{"formula": "CaOF", "sg": "C2/m", "case": "biaxially strained by +1.2% in the (001) plane", "xc": "GGA-PBEsol", "volume [Å³/atom]": 13.0}
{"formula": "MgCN2", "sg": "I-42d", "xc": "GGA-PBEsol", "volume [Å³/atom]": 13.8}
{"formula": "molybdenum hexafluoride (MoF6)", "sg": "P-31m", "xc": "DFT-LDA", "volume [Å³/atom]": 11.5, "experiment": "MoF6 (Pnma): volume = 14.21 Å³/atom (diffraction)"}
{"formula": "W3TiHf2C2", "sg": "P3m1", "case": "biaxially strained by +2.25% in the (0001) plane", "xc": "r²SCAN", "volume [Å³/atom]": 15.3}
{"formula": "nickel nitride (Ni3N)", "sg": "P6322", "case": "biaxially strained by +3% in the (10-10) plane", "xc": "SevenNet-l3i5 (machine-learned potential)", "volume [Å³/atom]": 10.0}
{"formula": "InZnBa", "sg": "C2/m", "xc": "PET-OMAD-S (machine-learned potential)", "volume [Å³/atom]": 27.8}
{"formula": "Bi3Rh4Ti4As", "sg": "P-43m", "xc": "revTPSS", "volume [Å³/atom]": 19.0}
{"formula": "Rh2BaO6", "sg": "P-31m", "xc": "r²SCAN", "volume [Å³/atom]": 14.7}